ScAlN2 (R-3m), +2% biaxial strain in the (0001) plane | WC | computed energy gap: 0.4 eV
cubic Pt3Rh (Pm-3m), fixed Mn3Rh cell | DFT-PBEsol | computed energy gap: 0.0 eV
orthorhombic LaBrI2 (Cmcm), biaxially strained by +3% in the (010) plane | B3PW91 | computed energy gap: 3.9 eV
TaNiSi (F-43m), +2% biaxial strain in the (001) plane, other dimensions held | TM | computed energy gap: 0.0 eV
monoclinic TlPF4 (C2) | DFT-PBEsol (remark: doubtful: two programs disagree under PBEsol) | computed energy gap: 4.0 eV
orthorhombic TiTa2NbC4 (Pmm2) | HISS | computed energy gap: 0.0 eV
monoclinic LiSeO3F (C2/m), fixed LiSO3F cell | rev-vdW-DF2 | computed energy gap: 3.8 eV
monoclinic Si4GeSn3 (P2), under uniaxial strain of +1.2% in the [001] direction | DFT-HSE06 (remark: doubtful) | computed energy gap: 0.2 eV
tetragonal CaScPt2Al (I-4m2) | mBEEF | computed energy gap: 0.0 eV
Mg2Si (Fm-3m), -1% biaxial strain in the (111) plane | PBEsol+D3(BJ) (remark: doubtful: the gap is so narrow that the bands may be crossed or inverted) | computed energy gap: 0.1 eV; vs experiment: unstrained Mg2Si (Fm-3m): band gap = 0.8 eV (approximate value)
orthorhombic Cs2NaLiZn2Se4 (C222) | DFT-r2SCAN | computed energy gap: 2.3 eV
Ga2Al4Sb3As3 (Pmm2) | DFT-HSE06 | computed energy gap: 1.3 eV
Rb2PdF3Cl (Amm2), +4.5% shear strain between [001] and [010] | rSCAN | computed energy gap: 2.0 eV
rhombohedral CaAl2S4 (calcium thioaluminate) (R-3m), +1.5% [1-100]/[0001] shear strain | DD-PBE0 | computed energy gap: 3.3 eV; vs experiment: CaAl2S4 (Fddd): optical gap = 4.83 eV (at 13 K, by optical absorption, on a single crystal)
tetragonal Rb2MgCl2Br2 (I4/mmm) | DFT-HSE06 | computed energy gap: 5.5 eV
rhombohedral Al7P2As4Sb (R3m) | DFT-HSE06 | computed energy gap: 0.9 eV
orthorhombic Be4SO3 (Amm2) | DFT-HSE06 | computed energy gap: 4.2 eV
tetragonal Sr4Sb2O (I4mm) | PBEsol+D3 (remark: doubtful) | computed energy gap: 0.9 eV
TaAu5 (C2/m), at 3 GPa | DFT-HSE06 | computed energy gap: 0.0 eV
rhombohedral Fe5Ni3 (R32) | DFT-r2SCAN | computed energy gap: 0.0 eV
tetragonal VPd (P4/nmm) | DFT (LDA) | computed energy gap: 0.0 eV
rhombohedral Cs5CuSb2 (R-3m) | GW (G0W0@PBE) | computed energy gap: 1.6 eV
POF (Pna21) | revPBE0 | computed energy gap: 5.7 eV
trigonal W2Mo2S7Se (P3m1), (0001) biaxial strain, ε_∥ = +1.5%, ε_⊥ = 0 | SCAN0 | computed energy gap: 1.7 eV
tetragonal BaCrNiAs2 (I-4m2) | DFT-HSE06 (remark: doubtful) | computed energy gap: 0.0 eV
tetragonal MgHgSe2 (I-42d), uniaxial strain ∥ [001]: +2%, transverse dimensions constant | DFT-PBEsol | computed energy gap: 0.7 eV
rhombohedral Sn4MgS5 (R-3m), fixed Pb4MgS5 cell | HISS (remark: doubtful) | computed energy gap: 0.3 eV
NiAs-type BaO (P63/mmc) | B1WC | computed energy gap: 3.7 eV; vs experiment: BaO (phase not stated): band gap = 3.8 eV (123 to 303 K)
hexagonal La3CuAl3Ge2 (P-62m) | DFT-HSE06 | computed energy gap: 0.0 eV
Ti4CN3 (P2/m) | DFT (LDA) | computed energy gap: 0.0 eV
orthorhombic Mg2HfO4 (Pbam) | SCAN0 | computed energy gap: 7.1 eV
tetragonal VRu2Zn (P4/mmm), uniaxial strain ∥ [110]: -1.5%, transverse dimensions constant | DFT-PBEsol | computed energy gap: 0.0 eV